Computed values

* MgSnO₂ in P4̄m2, tetragonal: LDA (remark: doubtful) density of states within about 0.2 eV of the Fermi level 0.060 states/eV per atom
* WVC₂ in P6̄m2, hexagonal: PET-OMAD-S (machine-learned potential) energy of formation -0.15 eV/atom
* Al₃N₂As in P3m1, trigonal: WC density of states within about 0.2 eV of the Fermi level 0.188 states/eV per atom
* B2 MgAg in Pm3̄m, cubic, +4.5% biaxial strain in the (001) plane: PET-MAD-S 1.6 (machine-learned potential) volume 18.6 Å³/atom; vs experimental value: unstrained MgAg (Pm-3m): volume = 18.16 Å³/atom (diffraction)